Calculated properties

- CdAl2Te4 (space group I-42m): HSE06+D3 calculated energy band gap 2.2 eV
- yttrium oxytelluride (space group #164): hybrid DFT (HSE06) magnetic moment 0.0 μB per atom
- ATO-type SiO2 at 345 K and 1 bar: PBE-D3(BJ) energy relative to quartz 8.5 kJ/mol per T
- Gd$_{5}$Ni$_{3}$ (space group #193): DFT (r2SCAN) ρ$_{calc}$ 8.60 g/cm^3, ΔE vs. competing phases 73 meV/atom, atomisation energy per atom 4.43 eV per atom, density of states at the Fermi level 0.89 per eV per atom
- BrCd(01$\bar{1}$2) slab (space group #164): r2SCAN+rVV10 surface energy σ 0.2 J/m^2
- Ag$_{2}$Br$_{4}$Cd (space group #74): DFT (r2SCAN) magnetic moment 0.0 μB per atom
- Bi$_{2}$Pt$_{2}$Ti$_{3}$ (space group #139): r2SCAN+rVV10 formation energy per atom -0.5 eV per atom
- lead bromide(10$\bar{1}$3) slab (space group #164): r2SCAN+rVV10 (remark: perhaps lowered by a distortion) surface energy σ 0.2 J/m^2
- melilite-type Ca$_{2}$Ge$_{2}$O$_{7}$Zn: DFT (r2SCAN) magnetic moment 0.0 μB per atom
- Ac$_{2}$HfTe$_{5}$ (space group #62): DFT (r2SCAN) magnetic moment 0.0 μB per atom
- YAgSi (space group P-62m), (11-21) surface: RPBE E$_{a}$(NH$_{3}$(g) dissociative adsorption, RPBE) 0.10 eV, ΔE‡(NH$_{3}$* dissociation, RPBE) 1.03 eV, RPBE transition-state energy for NH$_{3}$ dissociation 0.10 eV, adsorption energy of intact NH$_{3}$ (RPBE) -0.93 eV, E$_{ads}$(dissociated NH$_{3}$, adjacent fragments, RPBE) -0.75 eV
- CuAl2-type dichromium boride(001) slab, non-spin-polarized: DFT-PBE surface energy σ 3.6 J/m^2
- KPa$_{4}$Sb$_{5}$(0001) slab (space group #166), another termination: DFT-PBE surface energy σ 0.5 J/m^2
- B$_{2}$CaIr$_{3}$ (space group #191): DFT (r2SCAN) formation energy per atom -0.7 eV per atom
- BaGeIn$_{2}$Te$_{6}$ (space group #97): r2SCAN+rVV10 ρ$_{calc}$ 5.38 g/cm^3, ΔE vs. competing phases 47 meV/atom, atomisation energy per atom 3.30 eV per atom
- BiIO$_{2}$Sr (space group #65): DFT (r2SCAN) formation energy per atom -2.0 eV per atom
- Nd2NiGe3 (space group Imm2): DFT (r2SCAN) volume per atom 21 A^3/atom
- Co$_{2}$Mg$_{3}$O$_{6}$(021) slab (space group #12), non-spin-polarized: DFT (r2SCAN) surface energy σ 1.6 J/m^2
- Rh/Ru/Ir(111) at −1% strain, 50 °C: RPBE ε$_{d}$ − E$_{F}$ -1.83 eV, lowest second-layer exchange energy 0.43 eV, ΔE for CO adsorption -1.46 eV
- Al$_{9}$HfTb$_{2}$ (space group #123): DFT (r2SCAN) (remark: 4f moments left out) magnetic moment 0.0 μB per atom
- AsRbS₂Ta₂ (space group P6₃/mmc): r2SCAN+rVV10 magnetic moment 0.0 μB per atom
- AcCuSi (space group #194): DFT (r2SCAN) volume per atom 23 A^3/atom
- BiLa$_{2}$Rh$_{3}$(10$\bar{1}$1) slab (space group #166): r2SCAN+rVV10 surface energy σ 0.9 J/m^2
- Li$_{2}$O$_{3}$Pd (space group #12): hybrid DFT (HSE06) calculated energy band gap 3.2 eV [experimental value: band gap 2.29 eV (UV-vis diffuse reflectance)]
- HNb$_{8}$P$_{8}$S$_{8}$ (space group #65), non-spin-polarized: DFT (r2SCAN) formation energy per atom -0.9 eV per atom
- Tb2W2Si2C (space group C2/m), (001) surface: RPBE H adsorption energy (RPBE) -0.68 eV, N adsorption energy (RPBE) -0.78 eV, RPBE adsorption energy of H relative to that of N 0.10 eV
- K2ZnTe2 (space group Ibam): hybrid DFT (HSE06) calculated energy band gap 2.9 eV [experimental value: band gap 3.0 eV (powder, optical)]
- Ge$_{2}$NpSi (space group #123): DFT (r2SCAN) magnetic moment 0.0 μB per atom
- TaC/HfO$_{2}$ (2.5 nm)/SiO$_{2}$ (0.5 nm) with 3 N in the oxygen plane and 4 V in the contact plane: VASP (PBE) threshold voltage V$_{th}$ 0.184 V, log10 of the gate leakage J$_{leak}$ -5.34 A/cm², Φ$_{m}$,eff 4.39 eV
- Rb4ICl3 (space group Im-3m): DFT (r2SCAN) electronic contribution to the dielectric constant from r2SCAN 2.69
- Be$_{2}$Ni$_{3}$Pt$_{2}$ (space group #139): DFT-PBE volume per atom 11 A^3/atom
- Al2O3: the α-Al2O3(0001) surface with 1 O and 3 H added, structure 0e752b: DFT (r2SCAN) energy relative to the initial configuration -2.89 eV